UBa2P2O10 (C2/m) (+1.5% biaxial strain in the (100) plane) was studied in DFT (r2SCAN), where its volume per atom equals 16.0 Å^3/atom. In experiments on unstrained UBa2P2O10 (C2/m), the volume is 15.35 Å³/atom (293 K, diffraction).
Ti5Pt4Al intermetallic (P4/mmm) was studied in hybrid DFT (HSE06), where its wavenumber of the lowest-lying optical phonon at the Brillouin zone centre (negative if imaginary) equals 52.35 1/cm.
ordered Zn0.75Cd0.25SnAs1.5Sb0.5 (P1) was studied in HSEsol, where its calculated Eg (direct) equals 0.290 eV.
Within SCAN+rVV10, BSe (P-3m1) is found to have a volume per atom of 16.6 Å^3/atom.
ordered Ba0.5Sr0.5Co2O4 (P-31m) (on the lattice of BaSrFe4O8) was studied in DFT-PBEsol, where its net magnetic moment μ equals 0.53 μB/atom.
SbInF6 (R-3) was studied in DFT-PBEsol (remark: doubtful), where its electron effective mass m* equals 0.62 m_e.
Within DFT (r2SCAN), HfMn2Hg3 (P4/mmm) is found to have a volume per atom of 19.0 Å^3/atom.
tantalum phosphide (TaP) (I41md) was studied in RPA@r²SCAN, where its ΔEf equals -1.02 eV per atom.
lanthanum tungsten carbide (La2W2C3) (C2/m) was studied in SCAN (remark: doubtful: it includes the strain energy of another functional's geometry), where its ΔEf equals -0.22 eV per atom.
Within LC-ωPBE, Ba3SiO (Pm-3m) is found to have a volume per atom of 30.4 Å^3/atom.
Within mBEEF, TaIrCu4 intermetallic (F-43m) is found to have a DOS within ~0.2 eV of EF of 0.207 states/eV per atom.
calcium magnesium molybdenum nitride (CaMgMo2N6) (P1) (+2% biaxial strain in the (010) plane) was studied in SCAN, where its calculated Eg (direct) equals 0.536 eV.
InV4Cu3O12 (Im-3) was studied in PET-OMat-S (machine-learned potential), where its wavenumber of the lowest-lying optical phonon at the Brillouin zone centre (negative if imaginary) equals -28.31 1/cm.
tin bismuth selenide (SnBiSe3) (R-3) (-1.6% biaxial strain in the (0001) plane) was studied in HSE06+D3, where its volume per atom equals 29.4 Å^3/atom.
Al4NP2Sb (P3m1) was studied in DFT (r2SCAN), where its ΔEf equals -0.47 eV per atom.
Li2MgSnS4 (I-4) was studied in DD-RSH-CAM, where its calculated VBM–CBM gap equals 4.43 eV.
Within PET-OMat-S (machine-learned potential), Cd2SnSTe2 (P-3m1) is found to have a volume per atom of 27.2 Å^3/atom.
C3H5N9 (P-1) (+1% biaxial strain in the (001) plane) was studied in HISS, where its electron effective mass m* equals 1.99 m_e.
Within MACE-MPA-0 (machine-learned potential), RuPtCuAl6 intermetallic (P4mm) is found to have an elastic stiffness c44 of 48.17 GPa, a Poisson's ratio from the Hill-averaged bulk and shear moduli of 0.304, a longitudinal wave speed cL in a polycrystal of 5.856 km s⁻¹, a transverse sound velocity vt of the polycrystalline aggregate of 3.109 km s⁻¹ and a ΘD (elastic) of 402.2 K.
Within HSE06+D3, C10H8N2S2 (P21/c) (at 4 GPa) (remark: doubtful) is found to have an electron effective mass m* of 1.02 m_e.
Hf5Zn4Al intermetallic (P4/mmm) was studied in r²SCAN+SOC (remark: doubtful), where its DOS within ~0.2 eV of EF equals 0.379 states/eV per atom.
Within DFT (r2SCAN), yttrium iron cobalt germanide (Y2FeCoGe4) (C2) (C2 order) is found to have a DOS within ~0.4 eV of EF of 0.680 states/eV per atom.
Within DFT (r2SCAN), rubidium rhodium sulfide (RbRhS2) (R3m) (on the lattice of CsRhS2) is found to have a mean nearest-neighbor separation of 2.664 angstrom and a Rb-site bond length averaged over the 16 nearest neighbours of 3.697 angstrom.
Within r²SCANh, C5H5ClIN (P21/m) (-1.5% uniaxial strain along [001]) is found to have a calculated Eg (direct) of 3.045 eV.